As measured, Sr(N3)2 (Fddd) has a = 6.12, b = 11.546, c = 11.826 Å (single crystal, single-crystal X-ray diffraction, on the paper's own axes).
Task: estimate the BLYP result for Sr(N3)2 (space group Fddd).
Answer: a-axis lattice constant 6.225 Å, cell length b 11.733 Å and cell parameter along the c axis 12.386 Å

Task: estimate the r2SCAN0 result for KIn(TeO3)2 (space group Pnma, orthorhombic) (with r2SCAN cell and atomic positions).
Answer: calculated bandgap 5.1 eV

Q: What does HSEsol give for Bi2MnTe4 (space group R-3m)?
A: The heat of formation is -0.4 eV/atom.

Task: estimate the revPBE+D3 result for chalcostibite copper antimony disulfide.
Answer: high-frequency dielectric constant 15.0

When ZrSnS3 (Pnma) is measured, the band gap is 1.21 eV (powder, optical measurement).
Task: estimate the r2SCAN result for the zirconium tin sulfide ZrSnS3 (space group Pnma, orthorhombic).
Answer: calculated min. direct gap 1.26 eV

In the lab, CuSO4 (Pnma) shows a formation enthalpy of -184.36 kcal/mol (chalcocyanite).
Task: estimate the PBEsol result for copper sulfate (space group Pnma, orthorhombic).
Answer: heat of formation -1.1 eV/atom

Task: estimate the r2SCAN0 result for Co4Nb2O9 (space group P-3c1).
Answer: calculated bandgap 4.6 eV

When Na2SrGeS4 (R3c) is measured, the band gap is 3.8 eV (powder, optical absorption edge).
Q: What does LC-ωPBE give for Na2SrGeS4 (space group R3c, rhombohedral) (with r2SCAN cell and atomic positions)?
A: The calculated bandgap is 8.9 eV.

When KY(TeO3)2 (Pnma) is measured, a = 13.563, b = 5.991, c = 8.56 Å (298 K, diffraction, on the paper's own axes).
Q: What does HSE06 give for KY(TeO3)2 (space group Pnma)?
A: The a-axis lattice constant is 13.717 Å and the cell parameter along the c axis is 8.868 Å.

Task: estimate the PBEsol result for La5Si3 (space group I4/mcm).
Answer: heat of formation -0.6 eV/atom

Experiment gives SnO2 (P42/mnm) an electronic permittivity of 4.05 (average over crystal directions).
Q: What does revPBE give for rutile tin dioxide?
A: The high-frequency dielectric constant is 4.93.

Task: estimate the r2SCAN+rVV10 result for filled skutterudite PrFe4P12.
Answer: heat of formation -0.6 eV/atom

When PbTe (Fm-3m) is measured, the shear modulus is 21.1 GPa (300 K, ultrasonic pulse-echo), the Young's modulus is 54.1 GPa (300 K, ultrasonic pulse-echo), the Poisson's ratio is 0.27 (cubic, polycrystal, 293 K, isotropic average from single-crystal data), the C11 is 107.95 GPa (single crystal, 303.2 K) and the C12 is 7.7 GPa (altaite, 298 K).
Task: estimate the r2SCAN+D4 result for rock-salt lead telluride (space group Fm-3m, cubic).
Answer: modulus of elasticity in shear (isotropic) 26.9 GPa, tensile modulus (isotropic) 65.9 GPa, Poisson's ratio (polycrystalline average) 0.224, stiffness matrix element C11 116 GPa, stiffness matrix element C12 1.7 GPa and stiffness matrix element C13 1.7 GPa

As measured, Ba3Gd2P4S16 (Pbcn) has a volume of 24.87 Å³/atom (293 K, diffraction).
Task: estimate the rVV10 result for Ba3Gd2P4S16 (space group Pbcn, orthorhombic).
Answer: average volume per atom 25 Å³/atom

When BaClF (P4/nmm) is measured, the volume is 23.56 Å³/atom (diffraction).
Q: What does r2SCAN give for matlockite-type barium fluorochloride?
A: The average volume per atom is 23 Å³/atom.

Experiment gives ZnSeO3 (Pbca) a volume of 13.40 Å³/atom (diffraction).
Q: What does PBEsol give for ZnSeO3 (space group Pbca)?
A: The average volume per atom is 13 Å³/atom.

In experiments on V (Im-3m), a = 3.028 Å (bcc, calcium-reduced metal).
Q: What does AM05 give for vanadium (space group Im-3m, cubic)?
A: The a-axis lattice constant is 2.957 Å.

As measured, Eu2O2(SO4) (C2/c) has a volume of 12.36 Å³/atom (diffraction).
Task: estimate the HSEsol result for Eu2O2(SO4) (space group C2/c).
Answer: average volume per atom 12 Å³/atom

Q: What does r2SCAN+D3 give for CdCl2-type ferrous chloride (remark: D3 may have made this false)?
A: The calculated bandgap is 0.8 eV.

Measurements on LaFeO3 (Pnma) find a formation enthalpy of -1351 kJ/mol (compiled experimental thermochemistry).
Q: What does r2SCAN+rVV10 give for orthorhombic lanthanum ferrite?
A: The heat of formation is -2.9 eV/atom.

Task: estimate the r2SCAN+rVV10 result for KAg2SbS3 (space group P-1, triclinic).
Answer: heat of formation -0.5 eV/atom

Experimentally, ThOSe (P4/nmm) has a = 4.018, c = 7.02 Å (single crystal, 100 K, single-crystal X-ray diffraction).
Task: estimate the r2SCAN result for thorium oxyselenide (space group P4/nmm, tetragonal).
Answer: a-axis lattice constant 4.038 Å and cell parameter along the c axis 7.071 Å

Measurements on Cs2AgBiBr6 (Fm-3m) find a band gap of 1.9 eV (double perovskite).
Task: estimate the an optimally tuned hybrid with spin-orbit coupling result for cesium silver bismuth bromide (space group Fm-3m, cubic) (structure relaxed with r2SCAN+rVV10).
Answer: calculated bandgap 2.6 eV

Task: estimate the optB86b-vdW result for Bi2Ge3O9 (space group P63/m, hexagonal).
Answer: heat of formation -1.6 eV/atom